According to DFT (PBE), intermetallic Mg7Mn (space group Fm-3m) (remark: not the ground state) has a formation energy of 0.12 eV atom⁻¹. At the DFT (PBE) level, CaZn3S4 (space group Amm2) (remark: without LO-TO splitting) shows a highest-frequency Γ mode without LO–TO splitting of 347 1/cm. At the DFT (PBEsol) level, intermetallic NbCo2 (space group Fd-3m) shows an electronic DOS in a window of about ±0.2 eV centered on the Fermi energy of 1.552 states/eV per atom. According to DFT (r2SCAN), WSiC2 (space group P3m1) (+2.25% biaxial strain in the (0001) plane) has a lowest zone-center optical phonon frequency (negative if imaginary) of 164.2 1/cm. At the PW91 level, Ti2RhAl (space group P4/mmm) shows an electronic DOS in a window of about ±0.2 eV centered on the Fermi energy of 1.082 states/eV per atom and a Fermi-surface average of vF of 3.278 10⁵ m/s. According to DFT (LDA), hcp osmium (-1% uniaxial strain along [11-20]) has a volume per atom of 13.6 Å³/atom. Experiment gives unstrained Os (P63/mmc) a volume of 13.98 Å³/atom (diffraction). At the DFT (LDA) level, beta-gallium(II) selenide shows a polycrystalline shear modulus in the Voigt-Reuss-Hill approximation of 22.44 GPa, an aggregate Young's modulus Y (VRH) of 56.59 GPa, an elastic stiffness constant C11 of 102.8 GPa, an elastic stiffness constant C12 of 28.64 GPa and an elastic stiffness constant C13 of 16.47 GPa. According to DFT (PBEsol), orthorhombic cobalt diantimonide has an electronic DOS in a window of about ±0.2 eV centered on the Fermi energy of 0.311 states/eV per atom. At the MACE-MPA-0 (machine-learned potential) level, scandium manganese cobalt telluride (Sc12MnCoTe4) (space group P-62m) (+2.25% biaxial strain in the (0001) plane) shows a total energy per atom referenced to zero strain of 6.852 meV/atom and an average in-plane stress (σxx + σyy)/2 (tensile > 0) of 2.194 GPa. According to MACE-MPA-0 (machine-learned potential), nickel diarsenide (space group Fm-3m) (+1.5% uniaxial strain along [110]) (remark: without LO-TO splitting) has a highest-frequency Γ mode without LO–TO splitting of 140 1/cm. According to DFT (r2SCAN), ordered Ge0.75Si0.25O2 (space group C2) has an effective mass of electrons of 0.51 mₑ. At the PET-MAD-S 1.6 (machine-learned potential) level, H2YGaO4 (space group Pm) (-3% biaxial strain in the (001) plane) shows a total energy per atom referenced to zero strain of 11.60 meV/atom and an average in-plane stress (σxx + σyy)/2 (tensile > 0) of -6.749 GPa. According to DFT (PBE), intermetallic AlCu (space group Pmmn) (+2.4% biaxial strain in the (010) plane) has an electronic DOS in a window of about ±0.2 eV centered on the Fermi energy of 0.281 states/eV per atom, a Fermi-surface average of vF of 8.306 10⁵ m/s and an average in-plane stress (σxx + σyy)/2 (tensile > 0) of 3.301 GPa. At the DFT (PBE) level, potassium scandium titanium oxide (KScTi2O6) (space group P4/mmm) shows a volume per atom of 11.6 Å³/atom. At the DFT (PBE) level, intermetallic Fe4Co3Ni (space group P4/mmm) shows a cell parameter a of 4.024 Å, a length of lattice vector c of 5.674 Å, a mass per unit volume of 8.292 g/cm3 and an average nearest-neighbor distance of 2.458 Å. At the HSE06@PBE level, cesium monoxide (space group R-3m) (-1.5% uniaxial strain along [1-100]) shows a calculated band-gap energy of 1.82 eV. When unstrained Cs2O (R-3m) is measured, the band gap is 2.0 eV.